First-principles data

Within r2SCAN meta-GGA, Ti3VSiC2 in Cmcm is found to have a computed band gap of 0.00 eV. Within r2SCAN meta-GGA, intermetallic LaPd2Ga in P6_3/mmc is found to have a computed band gap of 0.00 eV. Within WC, V2Ni3 in Cmcm is found to have a computed band gap of 0.00 eV. ordered Ga0.5Al0.5Sb in Cm was studied in r2SCAN meta-GGA, where its computed band gap equals 0.00 eV. C15H10O2 in P-1 (at 3 GPa) was studied in GW (G0W0 from PBEsol), where its computed band gap equals 3.02 eV. chalcopyrite silver aluminum selenide (biaxial ε∥ = -0.5%, (001) plane) was studied in DD-RSH-CAM, where its computed band gap equals 2.69 eV. In the lab, unstrained AgAlSe2 (I-42d) shows a band gap of 2.55 eV. W2Mo2CrN5 in P3m1 (+0.75% uniaxial strain along [0001]) was studied in PBEsol+DMFT, where its computed band gap equals 0.00 eV. Ni8Sb2P in C2/m was studied in GGA-PBEsol (remark: doubtful: it relaxed to a cell whose proportions differ from the given one's by over 8%), where its computed band gap equals 0.00 eV. Nb2MoIr in Fm-3m was studied in HSE06 hybrid DFT, where its computed band gap equals 0.00 eV. Within DD-PBE0, YBrClI in P-1 is found to have a computed band gap of 4.23 eV. Ti2TaFe in P4/mmm was studied in DFT-LDA, where its computed band gap equals 0.00 eV. D019 MoIr3 was studied in HSE06 hybrid DFT, where its computed band gap equals 0.00 eV. intermetallic Cr2Ir in Fd-3m (ε_biax = +1% in the (001) plane, all other strains zero) was studied in optB86b-vdW, where its computed band gap equals 0.00 eV. RbIBr6 in P-1 was studied in HSE06 hybrid DFT, where its computed band gap equals 2.74 eV. Within PBE0-1/3, C36H30S6 in P-1 is found to have a computed band gap of 2.82 eV. Within GGA-PBEsol, intermetallic Y2CoIn8 in P4/mmm (fixed Sc2CoIn8 cell) is found to have a computed band gap of 0.00 eV. As measured, unstrained Y2CoIn8 (P4/mmm) has a band gap of 0 eV (a metal, no gap). Within HSE03, Mg5PdIn2 in I4/mmm (+1% biaxial strain in the (001) plane) is found to have a computed band gap of 0.00 eV. Within r²SCAN0, Cd2Zn3SSe4 in R3m is found to have a computed band gap of 2.80 eV. Hg3Zn4S3Te4 in R3m was studied in r2SCAN meta-GGA, where its computed band gap equals 0.00 eV. Within GW (G0W0 from HSE06), ordered Sc2Te0.5Se2.5 in C2 is found to have a computed band gap of 2.17 eV. intermetallic ThBi in P6_3/mmc was studied in GGA-PBEsol, where its computed band gap equals 0.00 eV. intermetallic Ni3RhPt2 in P3m1 was studied in GGA-PBEsol, where its computed band gap equals 0.00 eV. FeCoNi6 in Pmm2 was studied in GGA-PBEsol, where its computed band gap equals 0.00 eV. Within mBJ, β-TeO2 in Pbca (-1.5% biaxial strain in the (001) plane) is found to have a computed band gap of 3.26 eV. Experimentally, unstrained TeO2 (Pbca) has an optical gap of 3.7 eV (optical absorption).